DFT results

- Co2B in I4/mcm, Zn substituting for Co, 1 in 16: PBEsol a-axis lattice constant 4.936 angstrom, c-axis lattice parameter 4.174 angstrom, average bond length at the dopant site (15 nearest neighbors) 2.471 angstrom, atomic volume change ΔΩ/Ω0 1.085 %
- L10 CoPt in P4/mmm: r2SCAN a-axis lattice constant 2.675 angstrom, c-axis lattice parameter 3.730 angstrom; vs observed: a = 2.691, c = 3.684 Å (diffraction)
- AgCrS₄Ti in P2/m, cadmium-on-silver substitution (site 1 of 2), 1-in-4 replacement: PBEsol a-axis lattice constant 5.862 angstrom, unit cell dimension b 3.415 angstrom, c-axis lattice parameter 12.43 angstrom, average bond length at the dopant site (6 nearest neighbors) 2.659 angstrom, atomic volume change ΔΩ/Ω0 0.392 %
- rock-salt HfN, cobalt-on-hafnium substitution, 1-in-16 replacement: r2SCAN a-axis lattice constant 4.497 angstrom, average bond length at the dopant site (6 nearest neighbors) 2.260 angstrom, atomic volume change ΔΩ/Ω0 -0.932 %